Simulation summary

We ran HSE06 hybrid DFT on NaBrF2 in P6_3/mmc (at 8 GPa) (remark: without LO-TO splitting) and found that its ω_max(Γ) is 585 1/cm.
We ran DFT (PBEsol) on NaLiZrSe3 in C2/m (-0.8% biaxial strain parallel to (001)) (remark: without LO-TO splitting) and found that its ω_max(Γ) is 285 1/cm.
When Au2GaAlSe4 in I-42m is calculated with optPBE-vdW (remark: without LO-TO splitting), the ω_max(Γ) is 330 1/cm.
When sulfur(IV) oxide in P2_1 (at 3 GPa) is calculated with vdW-DF-C09 (remark: without LO-TO splitting), the ω_max(Γ) is 1157 1/cm. Experimentally, SO2 (Aea2) at ambient pressure has a highest zone-centre phonon of 1322 cm⁻¹ (infrared absorption).
When C4F12P2 in P-1 is calculated with r2SCAN+D3(BJ) (remark: without LO-TO splitting), the ω_max(Γ) is 1184 1/cm.
When normal spinel zinc orthostannate is calculated with r2SCAN meta-GGA (remark: without LO-TO splitting), the ω_max(Γ) is 702 1/cm. Measurements on it find a highest zone-centre phonon of 667 cm⁻¹ (inverse spinel, ceramic, 300 K, Raman spectroscopy).
We ran PET-OMAD-S (machine-learned potential) on NbTaSi2C4 in P3m1 (-1.6% uniaxial strain parallel to [11-20]) (remark: without LO-TO splitting) and found that its ω_max(Γ) is 726 1/cm.
When Zr2BiSb in R3m (under uniaxial strain of -2.25% in the [0001] direction, other dimensions fixed) is calculated with DFT (PBEsol) (remark: without LO-TO splitting), the ω_max(Γ) is 229 1/cm.
When germanium(IV) fluoride in I-43m (at 4 GPa) is calculated with rVV10 (remark: without LO-TO splitting), the ω_max(Γ) is 713 1/cm.
We ran HSE06 hybrid DFT on ZnInAl3 in Cm (remark: without LO-TO splitting) and found that its ω_max(Γ) is 338 1/cm.
When Ba4O3 in P-43m is calculated with MACE-MPA-0 (machine-learned potential) (remark: without LO-TO splitting), the ω_max(Γ) is 296 1/cm.
We ran HISS on In2TaAsO8 in Cmmm (remark: without LO-TO splitting) and found that its ω_max(Γ) is 874 1/cm.
We ran bond-order (force field) on zinc-blende CdTe in F-43m (+1.6% uniaxial strain along [110]) (remark: without LO-TO splitting) and found that its ω_max(Γ) is 184 1/cm. Experimentally, unstrained CdTe (F-43m) has a highest zone-centre phonon of 141 cm⁻¹ (Raman scattering).
We ran HISS on Fr2BaCl4 in I4/mmm (remark: without LO-TO splitting) and found that its ω_max(Γ) is 225 1/cm.
We ran r2SCAN+D3(BJ) on NbSn3S8 in P-3m1 (remark: without LO-TO splitting) and found that its ω_max(Γ) is 342 1/cm.
When RbK5P2 in P3m1 (+0.75% biaxial strain parallel to (0001)) is calculated with DFT (PBEsol) (remark: without LO-TO splitting), the ω_max(Γ) is 170 1/cm.